| Formula | Symmetry | System | Method | Remark | Result | experiment |
|---|---|---|---|---|---|---|
| Rb$_4$SnO$_4$ | P$\bar{1}$ | +1% uniaxial deformation along [100] | GGA-PBE | - | cell parameter a 6.976 Å; lattice parameter b 6.945 Å; cell parameter along the c axis 10.20 Å; mass density 4.072 g/cm^3; nearest-neighbor distance averaged over all atoms 2.371 Å; shortest center-to-vertex distance in the Rb coordination polyhedron 2.805 Å | Rb4SnO4 (P-1): a = 6.773, b = 6.776, c = 10.122 Å (diffraction, on the paper's own axes) |
| cubic cesium germanium chloride | Pm$\bar{3}$m | - | optB88-vdW | - | directionally averaged hole effective mass (harmonic mean) 0.112 m_e | - |
| GaS (gallium(II) sulfide) | - | two-dimensional crystal, uniaxial strain ε$_{xx}$ = -1.6%, x ∥ shortest lattice vector | GGA-PBEsol | - | strain energy E$_s$ 2.049 meV per atom | - |
| Co$_2$NiFe | I4/mmm | - | PET-OMat-S (machine-learned potential) | - | isotropic shear modulus μ (Hill approximation) 83.35 GPa; E$_{VRH}$ 215.0 GPa; C$_{11}$ 232.5 GPa; C$_{12}$ 149.7 GPa; C$_{13}$ 135.7 GPa; C$_{33}$ 229.0 GPa | - |
| LiS (lithium disulfide) | P6$_3$/mmc | - | PBE0 | - | calculated band-gap energy 2.84 eV | - |
| ordered PtGe$_{0.5}$Si$_{0.5}$ | Pmc2$_1$ | ε$_{biax}$ = +3% in the (001) plane | PW91 | - | D(E) averaged from about 0.2 eV below to about 0.2 eV above E$_F$ 0.299 states/eV per atom | - |
| Ca$_2$OTe | R$\bar{3}$m | - | DFT-LDA | - | directionally averaged hole effective mass (harmonic mean) 0.332 m_e | - |
| CrBC | R$\bar{3}$m | - | revTPSS | - | D(E) averaged from about 0.2 eV below to about 0.2 eV above E$_F$ 0.656 states/eV per atom | - |
| Pb2SnSe3 | P-3m1 | at 4 GPa | GGA-PBE | - | cell volume per atom 27.3 Å³ per atom | - |
| SbAlP$_2$ | R3m | - | DFT-LDA | doubtful: it includes the strain energy of another functional's geometry | formation energy -0.01 eV atom⁻¹ | - |
| ordered NiZr$_{0.5}$Ti$_{0.5}$O$_3$ | R3 | - | GGA-PBE | - | calculated band-gap energy 1.15 eV | - |
| Ge3Si5 | Pmm2 | +1.5% biaxial strain in the (001) plane | Tersoff (force field) | - | strain energy E$_s$ 4.300 meV per atom; average in-plane normal stress (+ tensile, − compressive) 2.162 GPa | - |